1. magnesium cadmium zinc sulfide Mg2CdZnS4 (space group R3m): r2SCAN a-axis length 3.986 Å, unit cell dimension c 39.23 Å
2. Cd2SSe (space group P3m1), Cu_i× defect, 36-atom cell, from the pure elements: PET-OMat-S (machine-learned potential) defect formation energy 1.34 eV
3. sodium orthovanadate (space group I-42m), Mo_V defect, 1 in 4: r2SCAN total magnetic moment per cell 1 μB, highest spin magnetic moment among all atomic sites 0.367 μB
4. Hf4Nb2C3N3 (space group Pm): PET-OMat-S (machine-learned potential) shear modulus (VRH average) 151.1 GPa, Young's modulus E in the Hill approximation 377.5 GPa
5. WMoC2 (space group P-6m2), (11-20) surface, 8.7 Å film: BLYP (remark: doubtful: it includes the strain energy of another functional's geometry) specific surface energy 3.00 J m-2
6. D023 ZrAl3 (space group I4/mmm): PET-MAD-S 1.6 (machine-learned potential) formation energy from the elements -0.51 eV per atom; vs experiment: formation enthalpy -206.4 kJ/mol (D023 tetragonal (tI16), 298 K, solution calorimetry in liquid Al)
7. intermetallic HfNi3 (space group P63/mmc): PBE D(E) averaged from about 0.4 eV below to about 0.4 eV above EF 0.380 states/eV per atom
8. CdSb-type zinc monoantimonide, (100) facet, 9.4 Å film: LDA calculated E_gap 0.83 eV; vs experiment: bulk ZnSb (Pbca): band gap 0.5 eV (298 K)
9. MgS, (001) film, about 10 Å thick, with Zn for the outermost Mg: PBE mean NN distance 2.488 Å, separation of the outermost nuclei along the surface normal 7.947 Å, nearest-neighbour separation between a substitutional atom and the host film 2.428 Å
10. Ga2Al3P4As (space group Cm), neutral Ga vacancy (next to 3 As and 1 P), 30-atom cell: PBEsol avg. 1NN radial relaxation around the defect (+ outward, − inward) -0.304 Å, largest displacement magnitude among host-lattice atoms 0.351 Å
11. IrSi (space group P213), (001) surface, 9.5 Å film: PBEsol specific surface energy 1.60 J m-2
12. rubidium tetrafluoroborate (space group Cmcm), v_Rb× defect, 36-atom cell: PBE total magnetic moment per cell 1 μB, highest spin magnetic moment among all atomic sites 0.100 μB
13. tantalum pentoxide (space group Pmmn), (010) facet, 6.6 Å film: HSE06@PBE ionization potential (IP) 6.84 eV
14. EuGe2-type barium disilicide: PBE a-axis length 4.082 Å, unit cell dimension c 5.349 Å; vs experiment: a = 4.061, c = 5.293 Å (polycrystal, powder XRD)
15. dhcp Al (space group P63/mmc), (0001) surface, 16.2 Å film: PBE work function 3.86 eV; vs experiment: Al (Fm-3m): work function 4.25 eV (clean surface in vacuum)
16. vanadium tungsten tantalum carbide VW2Ta3C6 (space group P-6): PBEsol volume 11.1 Å^3/atom
17. hexagonal close-packed lutetium, (10-10) facet, 12.2 Å film: PBE D(E) averaged from about 0.2 eV below to about 0.2 eV above EF 1.669 states/eV per atom
18. Hf3SeS5 (space group P31m), 2D sheet, 1 layer: LDA calculated minimum direct band gap 1.589 eV; vs experiment: bulk Hf3SeS5 (alloy, P-3m1): band gap 1.73 eV (300 K, optical absorption edge)
19. As4S2Se2Br3Cl (space group Pm): PBE+D3(BJ) As2SSeBr2–As2SSeCl2 mixing energy (P21/m endmembers as reference) 0.393 meV atom⁻¹
20. potassium hydrosulfide (space group P21/m), (010) facet, 12.2 Å film: PBE ionization potential (IP) 4.86 eV
21. cadmium sulfide (space group Imm2), Mn_Cd defect, under -1% of biaxial strain in the (110) plane, 1 in 16: RPBE ΔE_sub -0.20 eV
22. aluminum zirconium carbide Al4Zr3C6 (space group R-3m): r2SCAN D(E) averaged from about 0.4 eV below to about 0.4 eV above EF 0.138 states/eV per atom
23. intermetallic YGaPb (space group P-62m): PBEsol lowest q = 0 optical phonon frequency ν_opt (minus sign if imaginary) 29.60 1/cm
24. lead selenite (space group P21/m), 2D sheet, 2 layers: PBE0@PBE calculated minimum direct band gap 5.162 eV; vs experiment: bulk PbSeO3 (P21/m): band gap 3.17 eV